First-principles data

Task: estimate the SevenNet-0 (machine-learned potential) result for Pt2FeNi in Imm2 (remark: without LO-TO splitting).
Answer: highest optical phonon frequency at Γ 208 cm⁻¹

Q: What does hybrid DFT (HSE06) give for Cr$_2$VNb$_2$N$_5$ in P-1 (ordered variant in P-1)?
A: The total magnetic moment per atom is 0.70 Bohr magnetons per atom.

Q: What does N12-SX give for Mg2CdBr6 in C2/m?
A: The theoretical lowest direct bandgap is 4.637 eV.

Task: estimate the PBEsol+D3(BJ) result for magnesium metastannate in R32.
Answer: directionally averaged hole effective mass (harmonic mean) 2.034 m0

Q: What does DFT-PBEsol give for Pb$_2$MgGeS$_4$ in Pmm2 (remark: without LO-TO splitting)?
A: The highest optical phonon frequency at Γ is 251 cm⁻¹.

Task: estimate the PET-OMat-S (machine-learned potential) result for Hf$_4$NbCrN$_6$ in Amm2.
Answer: softest optical mode frequency at q = 0 (negative if unstable) 117.8 cm⁻¹

Task: estimate the DFT-PBEsol result for Heusler Co$_2$FeSi (+3.6% [001]/[110] shear strain).
Answer: average nearest-neighbor distance 2.358 Å, d$_{min}$(Co–first shell) 2.356 Å and longest Co bond length in the first coordination shell 2.447 Å

Q: What does DFT-PBEsol give for ZrCo$_6$Pb$_4$Si$_2$ in P-6m2?
A: The theoretical electronic band gap is 0.00 eV.

Q: What does r2SCAN+SOC give for Sc8ZrP6 in R-3 (at 1.5 GPa)?
A: The density of states within about 0.4 eV of the Fermi energy is 0.442 states/eV per atom.

Q: What does PET-OMat-S (machine-learned potential) give for La$_2$FeCuGe$_2$ in P-6m2 (remark: without LO-TO splitting)?
A: The highest optical phonon frequency at Γ is 233 cm⁻¹.

Q: What does DFT (r2SCAN) give for ZnAl$_2$SnO$_6$ in R3?
A: The electron effective mass m* is 0.35 m0.

Q: What does hybrid DFT (HSE06) give for Pd$_6$In in R-3?
A: The theoretical electronic band gap is 0.00 eV.

Task: estimate the r2SCAN+D3(BJ) result for PtSn2Ta2S10 in P-3m1 (on the lattice of PtSn2V2S10).
Answer: density of states within about 0.4 eV of the Fermi energy 0.229 states/eV per atom

Q: What does DFT (r2SCAN) give for HfVMo2N4 in P3m1 (-0.5% biaxial strain in the (0001) plane)?
A: The strain energy is 0.962 meV atom⁻¹ and the average of the two in-plane principal stresses (tension taken as positive) is -2.879 GPa.

Q: What does r2SCAN+rVV10 give for r-BN in R3m (at 3 GPa)?
A: The average volume per atom is 8.3 Å³ per atom.
When BN (F-43m) at ambient pressure is measured, the volume is 5.91 Å³/atom (diffraction).

Q: What does DFT (r2SCAN) give for Cu$_2$ZnGeTe$_4$ in Fmm2?
A: The total-energy difference E − E(ordered I-4) is 2.960 meV atom⁻¹.